GaSc<sub>2</sub>N<sub>3</sub> in P-3m1 | GGA-PBE | calculated max. energy gap near E<sub>F</sub>: 0.806 eV | calculated E<sub>LUMO</sub> − E<sub>HOMO</sub>: 0.806 eV
SnTiZr<sub>2</sub>N<sub>4</sub>Cl<sub>4</sub> in Fmm2 | HSEsol | calculated max. energy gap near E<sub>F</sub>: 2.296 eV | calculated E<sub>LUMO</sub> − E<sub>HOMO</sub>: 2.296 eV
kalsilite (KAlSiO4) in P63, Sb substituting for Si, 1 in 6 | PBE0 (remark: doubtful) | calculated max. energy gap near E<sub>F</sub>: 2.678 eV
alpha-trisilicon tetranitride in P31c, neutral Si<sub>i</sub> defect, 28 atoms per supercell | LAK | calculated max. energy gap near E<sub>F</sub>: 2.030 eV | calculated E<sub>LUMO</sub> − E<sub>HOMO</sub>: 1.366 eV [expt.: undoped Si3N4 (P31c): optical gap 5.6 eV (powder, diffuse reflectance edge)]
MgZnO2 in R-3m, neutral Mg-on-Zn antisite, 32-atom cell | GGA-PBE | calculated max. energy gap near E<sub>F</sub>: 2.226 eV | calculated E<sub>LUMO</sub> − E<sub>HOMO</sub>: 2.226 eV [expt.: Mg0.5Zn0.5O (alloy): band gap 4.5 eV (film, metastable solid solution)]
β-lithium metagallate, Mn<sub>Li</sub> defect, 1/8 substitution | HSE (remark: doubtful: the moment doesn't fit the electron count, so bands are partly filled on this k-mesh) | calculated max. energy gap near E<sub>F</sub>: 3.189 eV | calculated E<sub>LUMO</sub> − E<sub>HOMO</sub>: 0.000 eV | total spin magnetic moment of the cell: 5.738 μ_B | largest local magnetic moment (spin contribution): 4.538 μ_B [expt.: undoped LiGaO2 (Pna21): band gap 5.6 eV (powder, optical band gap)]
Ag<sub>4</sub>Br<sub>3</sub>Cl in Pm-3m, neutral v<sub>Br</sub> defect, 32 atoms per supercell | PW91 | calculated max. energy gap near E<sub>F</sub>: 1.171 eV | calculated E<sub>LUMO</sub> − E<sub>HOMO</sub>: 0.000 eV
SnHfS<sub>4</sub> in Imma, P<sub>S</sub> defect (next to 1 Hf and 2 Sn), 1/16 substitution | HSE06@PBE | calculated max. energy gap near E<sub>F</sub>: 0.891 eV | calculated E<sub>LUMO</sub> − E<sub>HOMO</sub>: 0.891 eV | total spin magnetic moment of the cell: 1 μ_B | largest local magnetic moment (spin contribution): 0.256 μ_B